Calculated properties

According to PBEsol, rhombohedral HgMgSeTe (space group #160) (shear strain of +4.5% between the [11-20] and [0001] directions) (remark: without LO-TO splitting) has a highest-frequency Γ mode without LO–TO splitting of 251 cm^-1.

At the PBE level, rhombohedral KBiS2 (space group #166) shows a heat of formation of -0.80 eV/atom.

According to PBEsol, hexagonal BaMnO3 (space group #185) has a volume per atom of 13.7 Å³/atom. Experiment gives BaMnO3 (P63cm) a volume of 13.46 Å³/atom (diffraction).

According to SCAN, monoclinic Co3Ni2Si10 (space group #12) (+3% strain along the [010] axis, no transverse cell relaxation) has a DOS within ~0.4 eV of EF of 0.221 states/eV per atom.

According to LDA (VWN), tetragonal MnCo (space group #123) (under biaxial strain of -3% in the (110) plane, other dimensions fixed) (remark: doubtful: it includes the strain energy of another functional's geometry) has an E_strain of 5.045 meV per atom.

At the PBE level, hexagonal CaAgAs (space group #189) (under biaxial strain of +1.6% in the (0001) plane, other dimensions fixed) shows a lowest optical-branch frequency at the BZ center (negative for an imaginary mode) of 64.00 cm^-1.

According to HSE06@PBE, a nanosheet of ZrSn3S8 has a calculated Eg^dir of 2.156 eV.

According to r2SCAN, calcite-type AlBO3 (space group #167) has a crystal density of 3.606 g/cm3, a mean NN distance of 1.488 Å, a unit cell dimension a of 4.465 Å, a lattice parameter c of 13.73 Å and an average distance from the Al site to its 6 nearest neighbors of 1.923 Å. In the lab, AlBO3 (R-3c) shows a = 4.464, c = 13.745 Å (diffraction).

According to PBE, trigonal Co2Pd (space group #164) (+0.75% equibiaxial strain in (0001)) has a calculated energy gap of 0.00 eV.

According to SevenNet-0 (machine-learned potential), rhombohedral Rb4AsF (space group #166) has a lowest optical-branch frequency at the BZ center (negative for an imaginary mode) of -119.4 cm^-1.

According to PBE, cubic Ba2InReO6 (space group #225) has a unit cell dimension a of 8.318 Å, a crystal density of 7.751 g/cm3 and a mean NN distance of 2.197 Å. When it is measured, a = 8.258 Å.

At the PBEsol level, GeSi5 (space group I-4m2) shows a volume per atom of 20.4 Å³/atom.